DFT results

We ran r²SCAN on ScNiSn (space group F-43m) and found that its energy of formation is -0.7 eV/atom.
When Al6NP2As3 (space group No. 156) is calculated with GGA-PBEsol, the volume is 20 Å³/atom.
When Co2GaBiO6 (space group R3) is calculated with GGA-PBEsol (remark: not the ground state), the density of states within about 0.2 eV of the Fermi level is 0.723 states/eV per atom, the spin polarisation near the Fermi level is -36.79 %, the shear modulus (Hill average) is 54.84 GPa, the Young's modulus (Hill average) is 148.1 GPa, the elastic constant C11 is 300.0 GPa and the elastic constant C12 is 163.5 GPa.
When intermetallic TiNi5 (space group No. 65) (-1% uniaxial deformation along [001]) is calculated with r²SCAN, the lowest optical phonon at the zone centre (negative if imaginary) is 179.9 cm⁻¹.
When Zn2TiO4 (dizinc titanate) (space group No. 164) is calculated with GGA-PBEsol, the volume is 11 Å³/atom. Experiment gives Zn2TiO4 (P4322) a volume of 10.81 Å³/atom (diffraction).
When intermetallic Pt3Au2Cu (space group No. 164) (-0.5% uniaxial deformation along [1-100]) is calculated with r²SCAN, the theoretical band gap is 0.0 eV.
When YGaCO (space group No. 166) (-3% uniaxial deformation along [1-100]) is calculated with HSE, the theoretical smallest direct gap is 2.424 eV.
We ran r²SCAN on the magnesium rhodium boride MgRh3B (space group No. 194) and found that its density of states within about 0.2 eV of the Fermi level is 0.762 states/eV per atom.
When the sodium cadmium tin telluride Na2CdSnTe4 (space group No. 82) is calculated with SOGGA11, the volume is 43 Å³/atom.
We ran RPA@PBEsol on Pt3Si (space group Pm-3m) (remark: doubtful: it includes the strain energy of another functional's geometry) and found that its energy of formation is -0.3 eV/atom. As measured, Pt3Si (phase not stated) has a formation enthalpy of -211 kJ/mol (298 K).
We ran GGA-PBEsol on the calcium iridium gallium silicide CaIrGaSi (space group No. 160) and found that its elastic constant C13 is 53.13 GPa, its elastic constant C33 is 95.39 GPa, its elastic constant C44 is 43.89 GPa, its Drude plasma energy (mean over directions) is 5.341 eV, its Drude plasma energy (in the basal plane) is 5.812 eV and its Drude plasma energy (along c) is 4.246 eV.
When the zinc mercury selenide ZnHgSe2 (space group No. 8) is calculated with r²SCAN, the volume is 26 Å³/atom.
We ran r²SCAN on intermetallic SrMgAg (space group No. 129) and found that its resistivity times mean free path, ρλ (along c) is 25.85 10⁻¹⁶ Ω m².
When TlK4CuO2S (space group P4/mmm) is calculated with r²SCAN (remark: doubtful), the hole mass (harmonic mean over directions) is 4.238 m_e.
We ran MACE-MPA-0 (machine-learned potential) on Cd3ZnS3Se (space group Pm) and found that its bulk modulus is 50 GPa.
When CuAu-ordered GaAlN2 (space group No. 115) is calculated with PBEsol on HSE06 bands with spin–orbit coupling, the electron mobility at 300 K (mean over directions) is 1100 cm²/(V s), the electron mobility at 300 K (in the basal plane) is 1175 cm²/(V s), the electron mobility at 300 K (along c) is 949.3 cm²/(V s), the hole mobility at 300 K (mean over directions) is 69.73 cm²/(V s), the hole mobility at 300 K (in the basal plane) is 74.39 cm²/(V s) and the hole mobility at 300 K (along c) is 60.39 cm²/(V s). As measured, Al0.5Ga0.5N (alloy, P63mc) has an electron mobility of 33.6 cm²/(V s) (film, doped, 1.4e+18 carriers per cm³, 295 K, Hall mobility, van der Pauw Hall effect) and an electron mobility of 74 cm²/(V s) (film, 4.4e+18 carriers per cm³, n-type, Si-In co-doped). As measured, Al0.5Ga0.5N (alloy, wurtzite, P63mc) has a hole mobility of 2.7 cm²/(V s) (film, 2.2e+17 carriers per cm³, p-type, Mg-doped, on AlN/sapphire template).